DFT results

| Formula | Space group | Case | Method | Remark | Result | observed |
|---|---|---|---|---|---|---|
| ordered Sn2.5Ge0.5C2 | Imm2 | - | DFT (LDA) | - | calculated band gap 0.00 eV | - |
| IrAu3 intermetallic | I4/mmm | constrained to the IrPt3 lattice | DFT-HSE06 | - | calculated band gap 0.00 eV | - |
| beryllium cadmium sulfide BeCd3S4 | P-43m | (001)-plane biaxial strain: -0.5% | BLYP+D3(BJ) | - | V/N 21.7 Å³ per atom | - |
| iron diantimonide | Pnnm | - | revTPSS | - | D(E) averaged from about 0.2 eV below to about 0.2 eV above EF 0.248 states/eV per atom | - |
| Ta3Nb | Cmcm | - | DFT-PBEsol | - | formation energy from the elements 0.00 eV atom⁻¹ | - |
| ditantalum nitride | P6_3/mmc | - | PET-MAD-S 1.6 (machine-learned potential) | - | V/N 13.4 Å³ per atom | - |
| AgAl3 intermetallic | Pmmn | - | vdW-DF-C09 | - | D(E) averaged from about 0.2 eV below to about 0.2 eV above EF 0.286 states/eV per atom | - |
| ordered HfTa0.5Nb0.5C2 | I4/mmm | - | TPSS | - | D(E) averaged from about 0.2 eV below to about 0.2 eV above EF 0.290 states/eV per atom | - |
| LuZnPO | R-3m | - | SCAN+rVV10 | - | calculated band gap 1.21 eV | - |
| ordered NaMgSb0.5As0.5 | P4mm | (1,1) superlattice | PET-OMat-S (machine-learned potential) | - | formation energy from the elements -0.55 eV atom⁻¹ | - |
| Ba2CuZn intermetallic | R3m | - | rVV10 | - | D(E) averaged from about 0.2 eV below to about 0.2 eV above EF 0.866 states/eV per atom; mean Fermi speed 3.797 10⁵ m/s; G_Hill 6.82 GPa; VRH-averaged elastic modulus E 17.99 GPa; C11 31.53 GPa; C12 14.25 GPa | - |
| cesium technetium fluoride CsTcF6 | Fm-3m | - | SevenNet-0 (machine-learned potential) | - | V/N 29.8 Å³ per atom | - |
| ordered Sc0.5Al0.25Ga0.25N | C2/m | (001)-plane biaxial strain: +1.2% | BLYP | - | V/N 10.9 Å³ per atom | - |
| VRu2Si | Fm-3m | - | DFT-HSE06 | not the ground state | net magnetic moment μ 0.25 Bohr magnetons per atom | - |
| TiCuAl6 intermetallic | Fm-3m | - | HSE03 | - | lowest ω_opt(Γ) (< 0 if imaginary) 72.18 cm⁻¹ | - |
| K2Li4LaAcAs4 | C2/m | (001)-plane biaxial strain: +0.5% | HISS+SOC | - | calculated band gap 1.60 eV | - |
| MgScNO | P4/mmm | - | DFT-PBEsol | - | V/N 10.4 Å³ per atom | - |
| ZrRuAl2 intermetallic | F-43m | - | PET-OMAD-S (machine-learned potential) | - | formation energy from the elements -0.48 eV atom⁻¹ | - |
| SrAlGaB2O7 | R3 | (0001) in-plane biaxial strain of +3%, no out-of-plane cell relaxation | DFT-r2SCAN | without LO-TO splitting | maximum zone-center phonon frequency (no LO-TO splitting) 1230 cm⁻¹ | - |
| CsAu2PSe4 | I222 | at 1.5 GPa | HISS | - | calculated min. direct gap 2.393 eV | - |
| lanthanum scandium selenide LaScSe2 | P4/mmm | constrained to the YScSe2 lattice | DFT-PBEsol | - | 300 K lattice-scattering resistivity in the basal plane 34.42 uOhm cm; ρc (phonon-limited, 300 K) 30.92 uOhm cm; electron-phonon interaction constant lambda 0.732; electron mean free path (EMFP) at 300 K 3.216 nm | - |
| Sr2H4SeS3 | Cm | - | GW (G₀W₀@r2SCAN) | - | calculated band gap 5.57 eV | - |
| beta-Ge3N4 | P63/m | -3% biaxial strain in the (10-10) plane | DFT-r2SCAN | without LO-TO splitting | maximum zone-center phonon frequency (no LO-TO splitting) 963 cm⁻¹ | unstrained Ge3N4 (Fd-3m): highest zone-centre phonon 854 cm⁻¹ (polycrystal, Raman) |
| magnesium hexafluorostannate | Fm-3m | - | HSE06+BSE | - | Eb (lowest direct exciton) 2.636 eV; EX (lowest bright state) 5.670 eV; BSE refractive index at 589 nm 1.430 | - |
| MgSn5 intermetallic | P-6m2 | - | DFT-r2SCAN | - | V/N 26.1 Å³ per atom | - |
| MnFeZn4 | P4/mmm | +0.8% uniaxial strain along [100] | DFT-PBEsol | without LO-TO splitting | maximum zone-center phonon frequency (no LO-TO splitting) 252 cm⁻¹ | - |
| rock-salt SrO | Fm-3m | -0.8% uniaxial strain along [111] | M05 | - | calculated min. direct gap 6.150 eV | unstrained SrO (NaCl structure, Fm-3m): smallest direct gap 5.79 eV (2 K, at X) |
| TiRhPtAl | I-4m2 | on the lattice of TiCoPtAl | DFT-HSE06 | - | lowest ω_opt(Γ) (< 0 if imaginary) 114.1 cm⁻¹ | - |
| Ba2Ca2SiGeSe8 | Pm | on the lattice of Ba2Ca2SiGeS8 | DFT-HSE06 | without LO-TO splitting | maximum zone-center phonon frequency (no LO-TO splitting) 473 cm⁻¹ | - |
| GaAl3P3Sb | Cm | - | PET-OMat-S (machine-learned potential) | - | G_Hill 38.83 GPa; VRH-averaged elastic modulus E 97.71 GPa; VRH Poisson's ratio 0.258; theoretical Vickers hardness (Hv, empirical model) 5.863 GPa; longitudinal wave velocity of the polycrystalline aggregate 6.016 km s⁻¹; transverse acoustic velocity vT in polycrystalline form 3.434 km s⁻¹ | - |
| wurtzite CdTe | P63mc | -0.75% biaxial strain in the (11-20) plane | DFT-PBEsol | doubtful | average high-frequency dielectric constant 8.859; isotropically averaged refractive index n(λ → ∞) 2.976 | unstrained CdTe (F-43m): refractive index 2.67 (infrared); unstrained CdTe (zincblende, F-43m): electronic permittivity 7.25 |
| RuCu8 | I4/mmm | - | DFT-r2SCAN | without LO-TO splitting | maximum zone-center phonon frequency (no LO-TO splitting) 235 cm⁻¹ | - |